Simulation summary

Compound, Symmetry, System, lab value, Theory, Remark, Result
hafnium titanium carbide Hf₃TiC₄, R3̄m, -, -, r²SCAN, -, net magnetization 0.00 μB/atom
barium bismuth oxide Ba₄Bi₂O₉, P1̄, -, -, r²SCAN, -, net magnetization 0.00 μB/atom
In₅P₃S₃, Cm, -, -, r²SCAN+rVV10, -, net magnetization 0.00 μB/atom
intermetallic TiCo₇, P6̄m2, -, -, r²SCAN, -, net magnetization 1.23 μB/atom
sodium molybdenum oxide NaMoO₂, R3̄m, -, -, r²SCAN+U, -, maximum atomic magnetic moment μ_max 1.76 μ_B; magnetization 0.00 T; FM stabilisation energy against the most favourable competing order -121 meV per magnetic atom
YBO₃, Cmcm, (110) facet, -, r²SCAN, -, surface formation energy 0.80 J m⁻²
double perovskite NaCa₂IO₆, -, -, -, "diffusion Monte Carlo on cohesion (with LDA's fixed nodes, against r²SCAN+rVV10)", -, DMC correction to the cohesive energy -0.23 eV atom⁻¹
palladium selenide PdSe, P4₂/mbc, -, -, r²SCAN, -, net magnetization 0.00 μB/atom
MnFeSi2, P21, -, -, r²SCAN, -, net magnetization 0.79 μB/atom
cesium mercury iodide Cs₂Hg₃I₈, Cm, "gap: HSE06, wavelength: 589, thickness: 500", -, "r²SCAN with independent particles and HSE06's gap, at long wavelengths", -, static refractive index in the independent-particle approximation 2.02; long-wavelength birefringence in the independent-particle approximation 0.101
strontium silver zinc oxide Sr₉Ag₂Zn₄O₁₄, C2/m, -, -, HSE06, -, V/N 15.7 Å³ per atom
hafnium molybdenum oxide Hf₂MoO₆, P1̄, -, -, HSE06, -, V/N 11.1 Å³ per atom
CdAlSbS, Pca2₁, -, -, DD-r²SCANH with spin-orbit coupling, -, computed bandgap energy 2.10 eV
CuNbO3, C2/m, -, "band gap 1.89 eV (powder, diffuse reflectance)", r²SCAN, -, computed bandgap energy 1.23 eV
(NH₄)₂S₅, P2₁/c, -, -, HSE06, -, computed Eg^dir 3.17 eV
intermetallic PrCo₂In, Pmma, -, -, PBEsol, 4f moments left out; the magnetic order is undecided, net magnetization 0.54 μB/atom
ilmenite-type TiSnO₃, -, -, "band gap 1.82 eV (powder, diffuse reflectance)", "HSE06, with r²SCAN's spin-orbit correction", -, computed cell absorber Eg 1.70 eV
aluminum titanium oxide Al₂Ti₇O₁₅, C2/m, -, -, r²SCAN, -, shear modulus G 95 GPa; Young's modulus 249 GPa
xenotime-type ScAsO₄, -, -, -, HSE06, -, computed bandgap energy 6.00 eV
hafnium zirconium carbide HfZr₂C₂, C2/c, -, -, r²SCAN, -, net magnetization 0.00 μB/atom
intermetallic Hf₃Cu₄, I4/mmm, -, -, r²SCAN, the magnetic order is undecided, maximum atomic magnetic moment μ_max 0.13 μ_B; magnetization 0.03 T; spin polarization ratio at the Fermi energy (absolute value) 2 %
cadmium zinc selenide Cd₂ZnSe₃, Cmc2₁, (010) facet, -, r²SCAN+rVV10, -, surface formation energy 0.45 J m⁻²
C54 TiGe₂, Fddd, -, "band gap 0 eV (metallic, no gap)", "r²SCAN+DMFT at 600 K with a fixed double counting, paramagnetic", -, band gap of the paramagnetic state from DMFT 0.0 eV; ratio of the DMFT effective mass to the band mass 1.12; DMFT-calculated electronic heat capacity coefficient per f.u. 2.7 mJ/(mol K²); largest equal-time local moment ⟨m_z²⟩^(1/2) from dynamical mean-field theory (DMFT) 1.60 μ_B; largest screened local moment along one axis from paramagnetic DMFT 0.07 μ_B
langasite-type Sr₃Ga₃NbSi₂O₁₄, -, -, -, r²SCAN, -, shear modulus G 50 GPa; Young's modulus 129 GPa